DFT results

Mo8 Te3 [C2/m, monoclinic], ISPIN = 1
functional: r2SCAN+rVV10
theoretical energy gap: 0.0 eV

Hf1 Nb1 Se4 [P63/mmc, hexagonal]
functional: r2SCAN+rVV10
theoretical energy gap: 0.0 eV

F6 Hg2 Pb1 [P321, trigonal]
functional: GW (G₀W₀@r2SCAN)
theoretical energy gap: 3.7 eV

H7 Sr1 V2 [C2/c, monoclinic]
functional: r2SCAN
theoretical energy gap: 1.1 eV

S3 Sn1 Zr1 [Pnma, orthorhombic]
functional: an optimally tuned hybrid with spin-orbit coupling
theoretical energy gap: 1.7 eV
measured: band gap 1.21 eV (powder, optical measurement)

Na1 Pd1 Zn1 [I4/mmm, tetragonal]
functional: r2SCAN
theoretical energy gap: 0.0 eV

RuIrO5 [P21]
functional: r2SCAN+rVV10
theoretical energy gap: 0.0 eV

Na9In6VS16 [P2]
functional: HSE06
theoretical energy gap: 2.4 eV

Ba2 O6 Pt1 Si1 [P-3m1, trigonal]
functional: r2SCAN
theoretical energy gap: 3.3 eV

Al1 Co2 Mn5 [Pmn21, orthorhombic]
functional: r2SCAN
theoretical energy gap: 0.0 eV

N4 Y5 [P-3m1, trigonal], ISPIN = 1
functional: r2SCAN
theoretical energy gap: 0.0 eV

N1 Ni1 Sr1 [Cmcm, orthorhombic]
functional: HSE06
theoretical energy gap: 1.0 eV

Ir2 O7 Ti1 [P2, monoclinic]
functional: r2SCAN+rVV10
theoretical energy gap: 0.0 eV

Ni1 Sb1 V1 [P63/mmc, hexagonal]
functional: r2SCAN
theoretical energy gap: 0.0 eV

Mo5S16 [P1]
functional: HSE06
theoretical energy gap: 1.9 eV

Hf1 In1 N3 Zn1 [Pm, monoclinic]
functional: r2SCAN
theoretical energy gap: 0.0 eV